Calculated properties

When neutral V<sub>Mg</sub> in Na<sub>2</sub>MgSn (P6<sub>3</sub>/mmc) (+1.5% biaxial (0001) strain, 32-atom supercell, elemental reference states) is calculated with PBEsol (remark: doubtful), the E<sub>form</sub> is 1.05 eV. We ran LDA on the (010) face of HfZrO<sub>4</sub> (Pc) (film thickness 10.1 Å) (remark: doubtful: it includes the strain energy of another functional's geometry) and found that its specific surface energy is 2.19 J/m2. We ran HSE03 on neutral V<sub>Cr</sub> in spinel FeCr<sub>2</sub>S<sub>4</sub> (supercell size: 28 atoms) and found that its M<sub>tot</sub> per cell is 2 μ_B and its largest on-site spin moment is 3.678 μ_B. When the (001) surface of MnAu2 (I4/mmm) (17.4 Å film) is calculated with PET-OMat-S (machine-learned potential), the specific surface energy is 1.17 J/m2. When the (001) face of Fe<sub>2</sub>As (P4/nmm) (film thickness 11.6 Å) is calculated with PBEsol, the net spin moment is 1.09 Bohr magnetons per atom. We ran HSE06@PBE on the (010) face of InGaPAs (Cm) (film thickness 10.3 Å) and found that its calculated smallest direct gap is 1.565 eV. We ran PBEsol on GeSiN<sub>2</sub>O (P2<sub>1</sub>) and found that its ε<sub>s</sub> is 6.8. When a neutral Ni vacancy in L10 NiFe (P4/mmm) (32-atom cell, Ni-rich) is calculated with PBEsol, the E<sub>form</sub> is 2.38 eV. We ran PET-OMat-S (machine-learned potential) on CoPt<sub>2</sub>Si<sub>6</sub> (Immm) and found that its Hill shear modulus is 31.08 GPa, its modulus of elasticity (Hill average) is 87.38 GPa, its highest Γ-point phonon frequency of the simulation cell is 398.8 1/cm, its ν<sub>H</sub> is 0.406, its polycrystalline longitudinal elastic wave velocity v<sub>l</sub> is 5.088 km/s and its polycrystalline shear wave velocity is 2.026 km/s. When AuCu<sub>2</sub>Bi<sub>3</sub> (P-3m1) is calculated with PW91+SOC, the density of states within about 0.4 eV of the Fermi energy is 0.441 states/eV per atom. When a sheet of GeSe2 (P-3m1) (1 layer) is calculated with optB88-vdW (remark: doubtful), the vacuum work function is 5.96 eV. When As substituting for P in CsMn2P2 (I4/mmm) (1 in 10) is calculated with PBE, the a-axis lattice constant is 3.824 Å, the lattice parameter c is 14.87 Å, the ⟨d<sub>NN</sub>⟩ (dopant site, 4-fold coordination) is 2.393 Å and the change in average atomic volume is 0.870 %. When rock-salt TiC (Fm-3m) is calculated with PBEsol, the density of states within about 0.4 eV of the Fermi energy is 0.156 states/eV per atom. We ran MS2 on TaNb<sub>3</sub>Co<sub>8</sub> (P-4m2) and found that its density of states within about 0.4 eV of the Fermi energy is 1.276 states/eV per atom. When the (11-20) face of HfZrSe<sub>4</sub> (R-3m) (film thickness 5.0 Å) is calculated with PBE, the vacuum work function is 4.70 eV. We ran r2SCAN on the (001) surface of rock-salt LiBr (Fm-3m) (13.8 Å film) and found that its VBM depth below vacuum is 6.93 eV. When the (111) face of Cu<sub>2</sub>O (Pn-3m) (film thickness 10.0 Å) is calculated with rigid-ion Morse (force field), the specific surface energy is 0.72 J/m2. We ran PBE on the (110) face of Fe<sub>2</sub>CoNi (Pmmm) (film thickness 4.1 Å) and found that its density of states within about 0.2 eV of the Fermi energy is 1.040 states/eV per atom, its spin polarisation near the Fermi level is -64.94 % and its largest on-site spin moment is 2.894 μ_B. We ran r2SCAN on Nb₃MoCN₂ (#107) and found that its formation energy from the elements is -0.77 eV per atom. When neutral V<sub>Ge</sub> in CaAl<sub>2</sub>CGe (P3m1) (supercell size: 30 atoms, reference: pure elements) is calculated with PBEsol (remark: doubtful: it includes the strain energy of another functional's geometry), the E<sub>form</sub> is 1.31 eV. We ran PBE on Si<sub>Ge</sub> in orthorhombic PdGe (12.5% Si doping) and found that its density of states within about 0.4 eV of the Fermi energy is 0.288 states/eV per atom. We ran PBE+D3(BJ) on the (110) face of InGa<sub>2</sub>As<sub>3</sub> (Cmc2<sub>1</sub>) (film thickness 4.0 Å) and found that its CBM depth below vacuum is 3.52 eV. We ran PBEsol on the (100) face of NaAlGe (P4/nmm) (film thickness 4.2 Å) (remark: doubtful: it includes the strain energy of another functional's geometry) and found that its specific surface energy is 0.63 J/m2. When YCuZnP<sub>2</sub> (P3m1) is calculated with PBE, the calculated E<sub>LUMO</sub> − E<sub>HOMO</sub> is 0.000 eV. When neutral Al<sub>i</sub> in Co<sub>2</sub>AlPb<sub>2</sub> (P-3m1) (supercell size: 30 atoms) is calculated with LDA, the maximum displacement of a host atom from its unrelaxed position is 1.548 Å. When ScCoSi (Fmmm) is calculated with PBE, the D<sub>calc</sub> is 4.977 g/cc, the mean nearest-neighbour distance is 2.485 Å, the a-axis lattice constant is 5.178 Å, the cell length b is 7.560 Å, the lattice parameter c is 8.999 Å and the mean nearest-neighbour (NN) distance of silicon for a coordination number of 4 is 2.406 Å. We ran LAK on As<sub>Te</sub> in Cd<sub>2</sub>STe (P-4m2) (1 in every 8 substituted) (remark: doubtful: it includes the strain energy of another functional's geometry) and found that its ΔE<sub>sub</sub> is 1.63 eV. We ran r2SCAN on NbW<sub>2</sub>CN<sub>2</sub> (C2) and found that its density of states within about 0.2 eV of the Fermi energy is 0.298 states/eV per atom. We ran PBE+D3(BJ) on Pt<sub>4</sub>S<sub>2</sub>Se<sub>5</sub>Te (Cm) and found that its density of states within about 0.4 eV of the Fermi energy is 0.249 states/eV per atom. We ran HSE06@PBE on a 2D sheet of alpha-GeSe (layer count 3) and found that its VBM depth below vacuum is 4.81 eV. In the lab, GeSe (orthorhombic (GeS-type, Pnma)) shows an ionisation energy of 5.47 eV (photoemission). When LiH<sub>4</sub>N<sub>3</sub>C<sub>3</sub>O<sub>4</sub> (P-1) is calculated with RPBE+D3 (remark: doubtful: it includes the strain energy of another functional's geometry), the formation energy from the elements is -0.85 eV per atom. We ran PET-MAD-S 1.6 (machine-learned potential) on HfScZr<sub>2</sub>Cu<sub>4</sub>Si<sub>8</sub> (I4mm) and found that its Hill shear modulus is 84.70 GPa, its modulus of elasticity (Hill average) is 205.8 GPa, its highest Γ-point phonon frequency of the simulation cell is 383.8 1/cm and its enthalpy of mixing ΔH<sub>mix</sub> from the P4mm end members HfZrCu<sub>2</sub>Si<sub>4</sub> and ScZrCu<sub>2</sub>Si<sub>4</sub> is 1.848 meV per atom.